{"formula": "Cs2WOBrCl4", "sg": "I4mm", "xc": "PET-MAD-S 1.6 (machine-learned potential)", "elastic Debye temperature [K]": 137.5}
{"formula": "Nb4CrSi3", "sg": "I4/mcm", "case": "(101) surface, 8.8 Å film", "xc": "r²SCAN", "density of states within about 0.2 eV of the Fermi level [states/eV per atom]": 0.616}
{"formula": "GaAlAsSb", "sg": "Pmc21", "case": "(010)-oriented surface, thickness t = 14.4 Å", "xc": "PET-OMAD-S (machine-learned potential)", "surface energy [J/m2]": 0.47}
{"formula": "HfFe4Ge6", "sg": "I-42m", "case": "(001)-oriented surface, thickness t = 13.0 Å", "xc": "LDA", "calculated band gap [eV]": 0.00}
{"formula": "BiSb2Te4", "sg": "R-3m", "case": "ultrathin sheet, 2-layer slab", "xc": "HSE06+D3(BJ)", "calculated band gap [eV]": 0.00}
{"formula": "Cs2Ga2As2O", "case": "(110) film, about 8 Å thick (on the ordered crystal's own axes)", "xc": "r²SCAN", "ionization energy [eV]": 3.08}
{"formula": "Ca2Pt3Cu", "sg": "R-3m", "case": "neutral Cu(Ca) center, 24-atom host supercell", "xc": "GGA-PBEsol", "density of states within about 0.4 eV of the Fermi level [states/eV per atom]": 0.479}
{"formula": "Cu6As2PS7", "sg": "Cc", "case": "middle pair", "xc": "r²SCAN+SOC", "remark": "doubtful: it includes the strain energy of another functional's geometry", "interaction energy of the pair (negative for attraction) [eV]": -0.003}
{"formula": "NbW3Mo", "sg": "Fmm2", "xc": "r²SCAN+SOC", "calculated band gap [eV]": 0.00}
{"formula": "Pd2Au4In3", "sg": "C2/c", "case": "(001) surface, 7.6 Å film", "xc": "HSE", "work function [eV]": 4.61}
{"formula": "Ta3Mo", "sg": "Immm", "case": "neutral V(Ta) center (site 1 of 2), supercell of 36 atoms, under tantalum-rich conditions", "xc": "r²SCAN", "remark": "doubtful", "defect formation energy [eV]": 4.51}
{"formula": "Nb5S2", "sg": "I4/mmm", "xc": "r²SCAN", "lattice constant a [Å]": 3.320, "lattice constant c [Å]": 22.27, "density [g/cm³]": 7.152, "mean distance to the nearest neighbour [Å]": 2.623, "shortest distance between two atoms [Å]": 2.529}
{"formula": "Zr3Mn8Ga", "sg": "P3m1", "case": "neutral V(Zr) center (next to 1 Ga, 12 Mn and 3 Zr), 36-atom host supercell", "xc": "HSE", "density of states within about 0.4 eV of the Fermi level [states/eV per atom]": 0.494, "spin polarisation near the Fermi level [%]": -30.47}
{"formula": "Ti4CoAg", "sg": "P4/mmm", "case": "(110)-oriented surface, thickness t = 8.3 Å", "xc": "HSE", "net moment [μB/atom]": 0.51}
{"formula": "rocksalt ScP", "sg": "Fm-3m", "xc": "PET-OMat-S (machine-learned potential)", "volume [Å³/atom]": 18.8, "experiment": "volume 18.74 Å³/atom (diffraction)"}
{"formula": "Ag3SF2", "sg": "Immm", "case": "(010)-oriented surface, thickness t = 4.9 Å", "xc": "HSE", "remark": "doubtful", "work function [eV]": 5.62}